formula; symmetry; case; experiment; functional; remark; result
alpha-PbO; P4/nmm; -; smallest direct gap 2.84 eV (300 K, optical absorption); rVV10; -; calculated smallest direct gap 1.988 eV
CuBSSe; Cc; at 4 GPa; -; CHGNet 0.3.0 (machine-learned potential); -; volume 14.9 Å³/atom
NbTiN; P4/nmm; on the lattice of NbCrN; -; DFT (PBEsol); -; "elastic constant C44 115.4 GPa; Poisson's ratio (Hill average) 0.315; longitudinal speed of sound in a polycrystal 7.604 km/s; transverse speed of sound in a polycrystal 3.954 km/s; elastic Debye temperature 594.2 K"
CuP₂MoSe₆; C2; -; -; optPBE-vdW; doubtful: the gap is so narrow that the bands may be crossed or inverted; calculated band gap 0.13 eV
MoRu₂Zn; Fm3̄m; -; -; DFT (PBEsol); -; volume 13.8 Å³/atom
Na₄CuP₂; R3̄m; -; -; DFT (r2SCAN); -; volume 23.7 Å³/atom
MgNiSn2O6; R3; no spin; -; TASK; -; calculated band gap 0.00 eV
CdZnSeTe; Cc; -; -; DFT (r2SCAN); -; volume 28.5 Å³/atom